{"compound": "La₂TiVO₆", "space_group": "P2₁/c, no. 14", "method": "DFT (r2SCAN)", "volume [Å³ per atom]": 12.3}
{"compound": "K₃NaSn₂O₆", "space_group": "C2/m, no. 12", "method": "DFT (r2SCAN)", "volume [Å³ per atom]": 14.1}
{"compound": "BaIrSi", "space_group": "P4/nmm, no. 129", "method": "DFT-PBEsol", "volume [Å³ per atom]": 26.8}
{"compound": "ScGaTeS2", "space_group": "P-3m1", "method": "HSE06+D3", "volume [Å³ per atom]": 24.0}
{"compound": "Y₆CrO₁₂", "space_group": "R-3, no. 148", "method": "DFT (r2SCAN)", "volume [Å³ per atom]": 13.1}
{"compound": "Na₆Zn₃(AsO₄)₄", "space_group": "I-43d, no. 220", "method": "DFT (r2SCAN)", "volume [Å³ per atom]": 15.1}
{"compound": "Hf2PS2", "space_group": "R-3m", "method": "r²SCAN+rVV10", "volume [Å³ per atom]": 20.4}
{"compound": "Li₃InO₃", "space_group": "R-3c, no. 167", "method": "r²SCAN+rVV10", "volume [Å³ per atom]": 11.0, "experimental value": "Li3InO3 (P-3c1): volume 9.91 Å³/atom (diffraction)"}
{"compound": "LiTiO(AsO4)", "space_group": "P21/c", "method": "r²SCAN+rVV10", "volume [Å³ per atom]": 11.7}
{"compound": "Ta4C3N", "space_group": "Pm-3m", "method": "DFT (r2SCAN)", "volume [Å³ per atom]": 11.0}
{"compound": "Pt₆Si", "space_group": "P4/mmm, no. 123", "method": "r²SCAN+rVV10", "volume [Å³ per atom]": 15.2}
{"compound": "NaThMg₂P₂N", "space_group": "P4/nmm, no. 129", "method": "r²SCAN+rVV10", "volume [Å³ per atom]": 19.7}
{"compound": "NiPdSi₂", "space_group": "P2₁/m, no. 11", "method": "DFT (r2SCAN)", "volume [Å³ per atom]": 13.4}
{"compound": "KW₃Te₃", "space_group": "P6₃/m, no. 176", "method": "r²SCAN+rVV10", "volume [Å³ per atom]": 26.6}
{"compound": "TlTaO₄", "space_group": "P2/c, no. 13", "method": "DFT (r2SCAN)", "volume [Å³ per atom]": 12.8}
{"compound": "ThMo₆Se₈", "space_group": "R-3, no. 148", "method": "DFT (r2SCAN)", "volume [Å³ per atom]": 20.8}